DFT (r2SCAN) gives PbO in P4/nmm, no. 129 a computed least direct gap of 2.53 eV. Measurements on it find a smallest direct gap of 2.84 eV (300 K, optical absorption). r²SCAN+rVV10 gives FePt$_{3}$Sb$_{3}$As$_{3}$Te$_{2}$ in P2$_{1}$, no. 4 a computed band gap of 0.25 eV. DFT (r2SCAN) gives Mo6Ni16Ge7 in Fm-3m a net moment of 0.00 μB per atom. r²SCAN+rVV10 gives BaPtSb in P-6m2 a shear modulus of 25 GPa and a Young's modulus of 68 GPa. DFT (r2SCAN) predicts that Ba$_{2}$GaIrO$_{2}$ in P4/nmm, no. 129 has a volume of 20.1 Å³ per atom. r²SCAN+rVV10 predicts that NbW$_{2}$SeS$_{4}$Cl in R3m, no. 160 has a bulk modulus of 56 GPa. r²SCAN+U predicts that SrMn$_{3}$(P$_{2}$O$_{7}$)$_{2}$ in P2$_{1}$/c, no. 14 has an energy of formation of -2.63 eV per atom. hybrid DFT (HSE06) predicts that HgZnSi2As4 in I-4 has a computed least direct gap of 1.42 eV and a computed band gap with spin-orbit coupling of 1.32 eV. hybrid DFT (HSE06) predicts that ordered Mg$_{0.5}$Hg$_{0.5}$Te in F$\bar{4}$3m, no. 216 has a computed least direct gap of 1.07 eV and a computed band gap with spin-orbit coupling of 0.79 eV. r²SCAN+U gives Zn$_{5}$Ni$_{24}$RuO$_{30}$ in C2/m, no. 12 a largest atomic moment of 1.67 μB, a magnetisation of 0.00 T and a lead of parallel spins over the best other order of -79.5 meV per magnetic atom. r²SCAN+rVV10 gives Ge2Se3 in R-3m a density of 5.74 g/cm³, an energy above competing phases of 75 meV/atom, a cohesive energy of 3.45 eV/atom and a states at Fermi level of 0.44 per eV per atom. DFT (r2SCAN) predicts that Sc$_{2}$MnAl$_{3}$(20$\bar{2}$5) in R$\bar{3}$m, no. 166 has a work function of 3.70 eV.